First-principles data

In₃SbAs₂ [#36] by MACE-MPA-0+D3(BJ) (machine-learned potential) → shear modulus (Hill average) 19.10 GPa, Young's modulus (Hill average) 50.96 GPa, highest zone-centre vibration of the computed cell 221.7 cm⁻¹, Poisson's ratio (Hill average) 0.334, Vickers hardness (empirical estimate) 2.884 GPa, longitudinal speed of sound in a polycrystal 3.706 km/s
CoCu [#187] by MEAM (force field) → shear modulus (Hill average) 63.60 GPa, Young's modulus (Hill average) 172.3 GPa, elastic constant C11 297.4 GPa, elastic constant C12 152.3 GPa, elastic constant C13 146.6 GPa, elastic constant C33 287.8 GPa
zinc-blende SiGe [F-43m] by PET-OMAD-S (machine-learned potential) → shear modulus (Hill average) 46.33 GPa, Young's modulus (Hill average) 115.7 GPa, elastic constant C11 121.0 GPa, elastic constant C12 54.60 GPa, elastic constant C44 57.91 GPa, Poisson's ratio (Hill average) 0.249
CdZnNbVO₇ [#1] by PET-OMat-S (machine-learned potential) → shear modulus (Hill average) 26.07 GPa, Young's modulus (Hill average) 70.12 GPa, highest zone-centre vibration of the computed cell 900.3 cm⁻¹, Poisson's ratio (Hill average) 0.345, longitudinal speed of sound in a polycrystal 4.991 km/s, transverse speed of sound in a polycrystal 2.429 km/s
zirconium monocarbide (ZrC) [#194] by MACE-MPA-0 (machine-learned potential) → shear modulus (Hill average) 141.5 GPa, Young's modulus (Hill average) 351.9 GPa, elastic constant C11 444.9 GPa, elastic constant C12 143.5 GPa, elastic constant C13 122.1 GPa, elastic constant C33 397.7 GPa [experiment: ZrC (B1, Fm-3m): Young's modulus 400 GPa; ZrC (Fm-3m): shear modulus 166 GPa (isotropic average)]
W₂MoS₈O [#65] by PET-MAD-S 1.6 (machine-learned potential) → shear modulus (Hill average) 52.54 GPa, Young's modulus (Hill average) 131.9 GPa, highest zone-centre vibration of the computed cell 532.3 cm⁻¹
Ge₃Sn₃Si₂ [#8] by SevenNet-l3i5 (machine-learned potential) → shear modulus (Hill average) 23.15 GPa, Young's modulus (Hill average) 61.38 GPa, highest zone-centre vibration of the computed cell 333.9 cm⁻¹, energy of mixing from Ge3Si5 and Ge3Sn5 in the Cm structure 54.03 meV/atom
Cs₂PtCl₅F [#107] by PET-MAD-S 1.6 (machine-learned potential) → shear modulus (Hill average) 7.36 GPa, Young's modulus (Hill average) 18.36 GPa, highest zone-centre vibration of the computed cell 505.1 cm⁻¹, energy of mixing from Cs2PtF6 and Cs2PtCl6 in the Fm-3m structure 17.03 meV/atom, Poisson's ratio (Hill average) 0.247, longitudinal speed of sound in a polycrystal 2.307 km/s
MoSiC₂ [#186] by PET-OMAD-S (machine-learned potential) → shear modulus (Hill average) 75.70 GPa, Young's modulus (Hill average) 202.9 GPa, elastic constant C11 318.1 GPa, elastic constant C12 139.3 GPa, elastic constant C13 142.8 GPa, elastic constant C33 436.3 GPa
In2GaN3 [Cm] by PBE → shear modulus (Hill average) 64.85 GPa, Young's modulus (Hill average) 167.7 GPa, Poisson's ratio (Hill average) 0.293, Vickers hardness (empirical estimate) 9.793 GPa, longitudinal speed of sound in a polycrystal 5.829 km/s, transverse speed of sound in a polycrystal 3.157 km/s
NaCd₂Ga [#216] by PBE → shear modulus (Hill average) 6.70 GPa, Young's modulus (Hill average) 18.77 GPa, highest zone-centre vibration of the computed cell 175.4 cm⁻¹, Poisson's ratio (Hill average) 0.401
galena (PbS) [Fm-3m] by PBEsol → shear modulus (Hill average) 31.70 GPa, Young's modulus (Hill average) 80.10 GPa, elastic constant C11 136.6 GPa, elastic constant C12 16.39 GPa, elastic constant C44 20.04 GPa, Poisson's ratio (Hill average) 0.264 [experiment: shear modulus 32.6 GPa (galena, isotropic mean value for mineral), Young's modulus 71.5 GPa (galena), C11 127 GPa (rock salt, 300 K), C12 29.8 GPa (galena, single crystal, 298 K), C44 23 GPa (300 K), Poisson's ratio 0.28 (300 K, ultrasonic pulse-echo)]
InGa2AlSbAs3 [Cm] by PET-OMAD-S (machine-learned potential) → shear modulus (Hill average) 30.47 GPa, Young's modulus (Hill average) 77.64 GPa, highest zone-centre vibration of the computed cell 338.6 cm⁻¹, energy of mixing from InGa2AlSb4 and InGa2AlAs4 in the Cm structure 1.579 meV/atom, Poisson's ratio (Hill average) 0.274, Vickers hardness (empirical estimate) 4.600 GPa
SrCaF₄ [#123] by PBEsol → shear modulus (Hill average) 36.77 GPa, Young's modulus (Hill average) 95.46 GPa, elastic constant C11 125.8 GPa, elastic constant C12 61.22 GPa, elastic constant C13 47.26 GPa, elastic constant C33 147.1 GPa
Mg2SnSiN4 [I-4] by SevenNet-0 (machine-learned potential) → shear modulus (Hill average) 72.70 GPa, Young's modulus (Hill average) 185.8 GPa, elastic constant C11 200.6 GPa, elastic constant C12 99.23 GPa, elastic constant C13 116.3 GPa, elastic constant C33 188.3 GPa
cubic CsCdCl3 [Pm-3m] by PET-MAD-S 1.6 (machine-learned potential) → shear modulus (Hill average) 16.95 GPa, Young's modulus (Hill average) 43.57 GPa, elastic constant C11 61.39 GPa, elastic constant C12 19.99 GPa, elastic constant C44 14.83 GPa, Poisson's ratio (Hill average) 0.285